First-principles data

1. D019 V3Sn [P63/mmc], at 4 GPa: DFT-LDA calculated energy gap 0.0 eV [measured: V3Sn (Pm-3n) at ambient pressure: band gap 0 eV (a metal, no gap)]
2. PdIn [Pm-3m], -1% uniaxial strain along [110]: MACE-MPA-0 (machine-learned potential) strain energy 0.334 meV/atom, longitudinal stress in uniaxial tension (+) or compression (−) -0.595 GPa
3. CdMg3Te4 [Cm]: PET-OMat-S (machine-learned potential) volume per atom 35 Å^3/atom
4. tungsten telluride, 2D sheet, under an in-plane biaxial strain of -1%: GGA-PBEsol ionization potential (IP) 4.7 eV
5. Pb3Si3CGe5 [P3m1], using the Sn3Si3CGe5 cell parameters: DFT-LDA D(E) averaged from about 0.4 eV below to about 0.4 eV above EF 0.168 states/eV per atom
6. Ag4AsI [I4/mmm]: GGA-PBE D(E) averaged from about 0.2 eV below to about 0.2 eV above EF 0.366 states/eV per atom
7. Co3Ir [P-6m2]: GGA-PBE magnetization M 1.3 μB/atom
8. cobalt aluminide [P-3m1]: GGA-PBE D(E) averaged from about 0.4 eV below to about 0.4 eV above EF 0.816 states/eV per atom, maximum site-projected spin moment 1.199 μB
9. Mo2TiReTe8 [Pmm2], +3.38% [100]/[010] shear strain: rVV10 D(E) averaged from about 0.4 eV below to about 0.4 eV above EF 0.604 states/eV per atom, strain energy 1.701 meV/atom, stress in shear 0.503 GPa
10. CoRh [Fd-3m]: GGA-PBEsol (remark: doubtful: it includes the strain energy of another functional's geometry) total-energy difference E − E(ordered R-3m) -12.12 meV/atom
11. ZnPt3O6 [Cmmm]: AM05 (remark: doubtful: the gap is so narrow that the bands may be inverted) hole conductivity effective mass (directional harmonic mean) 0.892 m0
12. HfSSe, 2D sheet: rSCAN (remark: doubtful) ionization potential (IP) 6.0 eV
13. Li2MgMn3O8 [R-3m], +2.4% uniaxial strain along [0001]: GGA-PBEsol maximum site-projected spin moment 2.766 μB, strain energy 2.650 meV/atom, longitudinal stress in uniaxial tension (+) or compression (−) 3.963 GPa [measured: unstrained Li2MgMn3O8 (cation-ordered cubic spinel, P4332): ordered moment 3 μB (powder, for Mn, 1.8 K, SQUID magnetisation isotherm up to 7 T)]
14. germanium monosulfide [Ibam]: PET-MAD-S 1.6 (machine-learned potential) (remark: doubtful: it includes the strain energy of another functional's geometry) E_form -0.2 eV per atom [measured: GeS (orthorhombic, Pnma): formation enthalpy -69 kJ/mol, or -0.358 eV/atom]
15. NiCoFe2 [P4/mmm]: GGA-PBEsol magnetization M 2.0 μB/atom
16. SnTiPb2O6 [Fm-3m]: DFT-LDA calculated energy gap 2.5 eV